Calculated properties

Pr3Mo2N6 (I4/mmm) by r²SCAN (remark: 4f moments left out) => net magnetic moment μ 0.00 Bohr magnetons per atom
orthorhombic Mg(OH)F (#62) by a hybrid's calculation of manganese's light (HSE06 ΔSCF on r²SCAN+U's structure, scaled to measurement) => Mn²⁺ emission energy 1.816 eV
triclinic Lu$_5$C$_2$Cl$_9$ (#2) by r²SCAN => net magnetic moment μ 0.00 Bohr magnetons per atom
rhombohedral Ba$_3$V$_2$S$_8$ (#166) by r²SCAN+rVV10 => enthalpy of formation -1.72 eV/atom
hexagonal KSnAs (#186) by HSE => calculated energy gap 0.91 eV; vs expt.: optical gap = 0.65 eV (from a Tauc plot for an indirect gap, at an unstated temperature, by diffuse reflectance)
Zr4FeCo (I422) by r²SCAN => largest site-resolved magnetic moment 1.49 μ_B, saturation magnetisation μ_0M_s 0.00 T, absolute DOS spin polarization at E$_F$ 0.00 %
orthorhombic PdGeSb (#61) by r²SCAN => bulk modulus 104 GPa
triclinic Co$_{13}$Pt$_2$ (#2) by r²SCAN => shear modulus G 84 GPa, modulus of elasticity in tension 223 GPa